[r2SCAN meta-GGA] Ag3Mg2F7 in I4/mmm, No. 139, under 16 GPa pressure: median energy of the optical transitions = 11.70 eV
[MACE-MPA-0 (machine-learned potential)] Heusler NbCo2Sn: volume = 14 Å³ per atom [expt.: volume = 14.56 Å³/atom (diffraction)]
[DFT-LDA] ordered AgSn1.5Si0.5As3 in P1, No. 1 (remark: doubtful: it includes the strain energy of another functional's geometry): formation energy = 0.1 eV per atom
[HSE06 hybrid DFT] InTlF6 in R-3, on the lattice of InRhF6: computed smallest direct gap = 4.904 eV